Computed values

AlFe₂Ir₂SnTi₂ (No. 115) / MACE-MPA-0 (machine-learned potential) / volume 14.3 Å³ per atom
Ba₂Cd₂Cu₂S₅ (No. 12) / DD-RSH-CAM / calculated band gap 2.72 eV [experimental value: band gap 2.21 eV (UV-vis diffuse reflectance)]
Fe₄Ni₅ (No. 87), at 10 GPa / PBEsol+DMFT / largest lasting moment of a d shell in the paramagnet 1.742 μB / largest instantaneous moment of a d shell 2.324 μB
ClSV (No. 12), -2.4% uniaxial strain along [010], other dimensions held / rev-vdW-DF2 / calculated band gap 0.00 eV
CSbTi₂ (No. 194) / rev-vdW-DF2 / volume 14.9 Å³ per atom
C₂₆H₁₆O₂ (No. 14) / SCAN0 / calculated band gap 3.37 eV
UNi2P2O10 (P-1) / HSE06 / energy of formation -2.45 eV per atom
C₁₀H₈Br₂Cl₂N₂Pd (No. 2) / r2SCAN+D3(BJ) / longest distance from H to its first shell of neighbours 1.081 Å
Ba2TaGeO6 (P4/mmm) / HSE06 / density of states within about 0.2 eV of the Fermi level 0.065 states/eV per atom / shear modulus (Hill average) 89.28 GPa / Young's modulus (Hill average) 214.8 GPa / elastic constant C11 309.0 GPa / elastic constant C12 92.58 GPa / elastic constant C13 63.40 GPa
Mg₃Te₅Zn₂ (No. 8) / vdW-DF2 / calculated band gap 1.90 eV
NiSr₃ (No. 182) / r2SCAN+rVV10 / energy of formation 0.06 eV per atom
Fe₂P₂U (No. 129), +1% biaxial strain in the (001) plane / GGA-PBEsol / lowest optical phonon at the zone centre (negative if imaginary) 70.87 cm⁻¹
C₂H₆Cl₅SeTa (No. 36) / r2SCAN+D3(BJ) / hole mass (harmonic mean over directions) 4.211 m_e
HgMgP₄Pb₂ (No. 82) / PET-OMAD-S (machine-learned potential) / shear modulus (Hill average) 20.91 GPa / Young's modulus (Hill average) 55.55 GPa / elastic constant C11 69.75 GPa / elastic constant C12 45.86 GPa / elastic constant C13 45.30 GPa / elastic constant C33 73.14 GPa
GaInSSe (No. 186) / vdW-DF-cx / hole mass (harmonic mean over directions) 0.285 m_e
AgAl₄Ba₂Mg (No. 12), +1.6% uniaxial strain along [010] / r2SCAN+SOC / density of states within about 0.2 eV of the Fermi level 0.607 states/eV per atom